{"compound": "Co2GeSi", "space_group": "P21", "method": "r²SCAN", "spin polarisation of the current, negative for the minority spin [%]": 0.0, "lowest plasma frequency of any direction [eV]": 0.91, "highest plasma frequency of any direction [eV]": 0.95, "resistivity times mean free path [10⁻¹⁶ Ω m²]": 94.2, "resistivity times mean free path, along the best axis [10⁻¹⁶ Ω m²]": 88.2, "resistivity times mean free path, along the worst axis [10⁻¹⁶ Ω m²]": 101.7}
{"compound": "simple cubic elemental antimony", "system": "nonmagnetic calculation", "expt.": "Sb (R-3m): cohesive energy 63 kcal/mol (atomisation enthalpy at 300 K); Sb (rhombohedral, R-3m): density 6.7 g/cm³ (293 K)", "method": "r²SCAN+rVV10", "density [g/cm³]": 6.97, "cohesive energy [eV/atom]": 2.75, "states at Fermi level [per eV per atom]": 0.461}
{"compound": "AcAl3S6", "space_group": "R3, rhombohedral", "method": "r²SCAN", "volume [Å³/atom]": 22.4}
{"compound": "ThSbTe2", "space_group": "Cmcm", "method": "GGA-PBEsol", "formation energy [eV/atom]": -0.85}
{"compound": "ScPt2Sn", "space_group": "Fm-3m", "expt.": "volume 17.28 Å³/atom (diffraction)", "method": "GGA-PBEsol", "volume [Å³/atom]": 17.4}
{"compound": "ThTi2O6", "space_group": "C2/m", "method": "r²SCAN+rVV10", "electron effective mass [m_e]": 2.21}
{"compound": "NaSH", "space_group": "P21/m", "expt.": "NaSH (R-3m): formation enthalpy -56.76 kcal/mol, or -0.8205 eV/atom", "method": "r²SCAN+rVV10", "formation energy [eV/atom]": -0.83}
{"compound": "PbMn2O6", "space_group": "P-31m, trigonal", "method": "r²SCAN+rVV10", "volume [Å³/atom]": 10.6}
{"compound": "Nb6PdSn", "space_group": "Pm-3", "method": "DFT-LDA", "formation energy [eV/atom]": -0.15}
{"compound": "YPd2In", "space_group": "Fm-3m", "method": "PBEsol with the coupling to phonons", "Sommerfeld coefficient γ [mJ/(mol K²)]": 7.48}
{"compound": "LiMgSb", "space_group": "Pnma", "method": "r²SCAN+rVV10", "density [g/cm³]": 3.61, "energy above competing phases [meV/atom]": 63, "cohesive energy [eV/atom]": 2.70}
{"compound": "cesium metatantalate (CsTaO3)", "space_group": "R-3, rhombohedral", "method": "r²SCAN", "density [g/cm³]": 6.63, "cohesive energy [eV/atom]": 6.25}
{"compound": "RbCaSb", "space_group": "P4/nmm, tetragonal", "method": "r²SCAN+rVV10", "change of the mean refractive index with pressure [10⁻³ per GPa]": 2.19, "largest stress-optic coefficient [per TPa]": 26.3, "largest acousto-optic figure of merit for longitudinal sound [10⁻¹⁵ s³/kg]": 8.27, "largest Brillouin figure n⁷p²/ρv [10⁻⁹ m² s/kg]": 96.4}
{"compound": "Cd5Zr2S4Cl10", "space_group": "P2, monoclinic", "method": "r²SCAN", "electron effective mass [m_e]": 0.38}
{"compound": "Li2Ge2NbB3O12", "space_group": "I-4, tetragonal", "method": "r²SCAN", "volume [Å³/atom]": 11.1}
{"compound": "CsTaO2(OH)2", "space_group": "Ama2, orthorhombic", "method": "r²SCAN", "formation energy [eV/atom]": -2.12}